Calculated properties

| Compound | Space group | Case | Functional | Bulk elastic modulus [GPa] | measured |
|---|---|---|---|---|---|
| GdZnSi | P-6m2 | - | DFT-r2SCAN | 90 | - |
| C16H24F4CuN2 | C2 | - | rVV10 | 16 | - |
| TaIr3Ga2 | P4/mmm | at 5 GPa | PET-MAD-S 1.6 (machine-learned potential) | 244 | - |
| Ti3TaCo4 | R-3m | - | EAM (force field) | 140 | - |
| MnNiZn2 | I4/mmm | at 3 GPa | DFT-PBEsol | 160 | - |
| K2NiF4-type Ca2SiO4 | - | - | rigid-ion Morse (force field) | 176 | Ca2SiO4 (P21/c): bulk modulus = 103 GPa (powder) |
| ZrV2C2 | Immm | - | PET-MAD-S 1.6 (machine-learned potential) | 177 | - |
| Rh2Al2Sn | P-3m1 | on the lattice of Rh2In2Sn | PET-OMAD-S (machine-learned potential) | 79 | - |
| ordered LuTe0.5S0.5 | R-3m | - | DFT-HSE06 | 83 | - |
| SnAuSb | P3m1 | - | DFT-r2SCAN | 56 | - |
| RhAl3 | P63/mmc | - | SevenNet-l3i5 (machine-learned potential) | 133 | - |
| Ag4TiGeSe2Te4 | Cm | - | PET-MAD-S 1.6 (machine-learned potential) | 45 | - |
| IrCo3Ge4 | C2/m | - | DFT-r2SCAN | 160 | - |
| Ag2CuSe | C2/m | - | MACE-MPA-0 (machine-learned potential) | 60 | - |
| TaNbV2GeSi | Pm | - | PET-OMat-S (machine-learned potential) | 186 | - |
| alpha-MoB2 | - | - | rev-vdW-DF2 | 301 | bulk modulus = 317 GPa (powder, synchrotron XRD in a diamond anvil cell to 32.1 GPa) |